Calculated properties

[r2SCAN] TbP (Fm-3m): compression modulus = 91 GPa
[r2SCAN] NaY2OF5 (I-4m2): compression modulus = 90 GPa
[r2SCAN] Zr3NiBi7 (Pnma): compression modulus = 81 GPa
[r2SCAN+rVV10] NaRhBi (I4/mmm): compression modulus = 46 GPa
[r2SCAN+U+rVV10] Ni3Mo4O15 (P-1): compression modulus = 125 GPa
[r2SCAN+D4] GeSe (R-3m): compression modulus = 31 GPa; vs expt.: GeSe (Pnma): bulk modulus 37.9 GPa
[r2SCAN+rVV10] Li2AgAlAs2 (I-42d): compression modulus = 63 GPa
[r2SCAN] Ca3CdO4 (Pm-3m): compression modulus = 123 GPa
[r2SCAN] K2InCr2VS8 (C2/m): compression modulus = 39 GPa
[r2SCAN] Nb3Ru4Al8 (Fm-3m): compression modulus = 182 GPa
[r2SCAN] CaAlGeN3 (Cc): compression modulus = 138 GPa
[r2SCAN] MgPt (R-3m): compression modulus = 130 GPa